compound & symmetry & system & functional & remark & result & experiment \\
\hline
Zr$_{6}$CoGa$_{2}$(21$\bar{3}$0) & P$\bar{6}$2m, hexagonal & - & DFT (r2SCAN) & - & surface energy per unit area 1.8 J m-2 & - \\
BaInGeH & P3m1, trigonal & - & hybrid DFT (HSE06) & - & calculated minimum direct energy gap 0.79 eV & - \\
Pb$_{7}$Ti$_{3}$O$_{20}$ & Cmmm, orthorhombic & - & DFT (r2SCAN) & - & optical dielectric constant 6.65; lowest optical phonon frequency at Γ 44 cm^-1; highest Γ-point phonon frequency including LO–TO splitting 697 cm^-1; mean wavenumber of the polar vibrational modes 151 cm^-1 & - \\
AgAlSiTe$_{4}$ & I$\bar{4}$, tetragonal & - & hybrid DFT (HSE06) & - & 300 K lattice thermal conductivity (LTC) along a from the Peierls–Boltzmann equation using HSE06 2.24 W/m·K; HSE06 phonon thermal conductivity in the b direction at 300 K from Boltzmann transport theory 2.24 W/m·K; lattice part of the thermal conductivity parallel to c at 300 K (Boltzmann transport theory, HSE06 hybrid DFT) 2.42 W/m·K; Λ$_{50}$ at 300 K (phonon BTE, HSE06) 84.4 nm; κ$_{L}$,avg (300 K, isotopically pure, BTE, HSE06) 2.33 W/m·K; relative weight of the four-phonon channel in the scattering of phonons that carry heat, from HSE06-based Boltzmann transport at 300 K 11.1 % & - \\
wurtzite GaAs & P6$_{3}$mc, hexagonal & - & r²SCAN+rVV10 with the gap of HSE06, with independent particles & - & film extinction coefficient at 365 nm 0.94; film n at 365 nm 4.38 & - \\
MgNi2F6 & P-31m & temperature: 300 & hybrid DFT (HSE06) & - & relative weight of the four-phonon channel in the scattering of phonons that carry heat, from HSE06-based Boltzmann transport at 300 K 6.2 %; Λ$_{50}$ at 300 K (phonon BTE, HSE06) 18.1 nm & - \\
AgIn$_{3}$P$_{2}$Se$_{2}$ & P$\bar{4}$m2, tetragonal & - & HSE06 with spin-orbit coupling where it matters, at 300 K & - & m*$_{DOS}$,h (HSE06) 0.67 m₀ & - \\
Y$_{3}$MgAl & Cmcm, orthorhombic & - & DFT (r2SCAN) & - & hyperbolic bandwidth 0.00 eV; C* value in CIELAB colour space 1; CIE L* 77.8; colour coordinate a* 0.00; CIELAB b* 1; minimum ħω_p over polarizations 1.15 eV & - \\
SrPd2Ag3 & P6/mmm & - & anisotropic Eliashberg theory in r²SCAN & - & T$_{c}$ (anisotropic Eliashberg, r2SCAN, any SOC correction included) 0.0 K & - \\
Mg2SnGeAs4 & I-4 & - & strained cells' levels (r²SCAN, without spin-orbit coupling) & - & electron DP constant 5.0 eV & - \\
Ag$_{2}$CrCl$_{6}$ & P$\bar{1}$, triclinic & - & r²SCAN+rVV10 & the magnetic order is undecided & maximum on-site magnetic moment 2.66 μ_B; μ_0M_s 0.00 T & - \\
Al2WO6 & P42/mnm & - & hybrid DFT (HSE06) & - & magnetic moment 0.0 μ_B/atom & - \\
ScHf$_{2}$Sn & Cmcm, orthorhombic & - & DFT (r2SCAN) & - & density ρ 9.93 g/cc; signed distance to the hull of all other phases (positive above) 136 meV/atom; cohesive energy 5.33 eV per atom; DOS at E$_{F}$ 0.67 per eV per atom & - \\
BaPtGe$_{3}$ & I4mm, tetragonal & - & anisotropic Eliashberg theory in r²SCAN & - & Tc within anisotropic Migdal-Eliashberg theory at the r2SCAN level 0.3 K & - \\
InSnO2 & R-3m & (01-15) surface & DFT (r2SCAN) & - & WF 4.2 eV & - \\
Be2PN3 & Cmc21 & - & Slack's formula on r²SCAN's elastic constants & - & lattice thermal conductivity estimated with the Slack equation at 300 K 95.9 W/m·K & - \\
Na2SiO3 & Cmc21 & - & r²SCAN+rVV10 & - & calculated E$_{g}$ 4.7 eV & - \\
orthorhombic CaTa$_{2}$O$_{6}$ & - & - & DFT (r2SCAN) & - & density ρ 7.41 g/cc; signed distance to the hull of all other phases (positive above) -29 meV/atom; cohesive energy 7.18 eV per atom & - \\
Hf$_{2}$(CN$_{2}$)N$_{2}$ & P$\bar{3}$m1, trigonal & - & the Bethe-Salpeter equation for an X-ray absorption spectrum (on r²SCAN's bands) & - & BSE absorption cross-section at the first C K-edge peak 13.5 Mb & - \\
Zr$_{3}$O & Cmmm, orthorhombic & - & DFT (r2SCAN) & - & atomic volume 18 Å^3/atom & Zr3O (R-3c): volume 17.83 Å³/atom (diffraction) \\
In3CrO6 & R-3 & - & DFT (r2SCAN) & - & shear modulus of elasticity 72 GPa; E 190 GPa & - \\
ZnAl2SnP4 & I-42m & - & DFT (r2SCAN) & - & shear modulus of elasticity 47 GPa; E 119 GPa & - \\
Pb2Ga2S5 & Pbca & - & r²SCAN+rVV10 & - & density ρ 5.74 g/cc; signed distance to the hull of all other phases (positive above) -4 meV/atom; cohesive energy 3.86 eV per atom & density 5.85 g/cm³ (orthorhombic, calculated from lattice parameters, X-ray diffraction) \\
BaPt$_{2}$Al & Pnma, orthorhombic & start: r²SCAN & G0W0 from r²SCAN & - & G0W0 electron lifetime at 2 eV 7.6 fs; mean free path for inelastic scattering of 2 eV electrons at the G0W0 level 2.8 nm; G0W0 hole lifetime at 2 eV 8.5 fs; hole IMFP at 2 eV (G0W0) 0.8 nm; mean free path for inelastic scattering of 5 eV electrons at the G0W0 level 0.8 nm & - \\